Calculated properties

- LaScO3 (R-3c): HSE06 calculated Eg (direct) 5.806 eV; vs experiment: LaScO3 (Pnma): band gap 6.0 eV (onset of optical conductivity)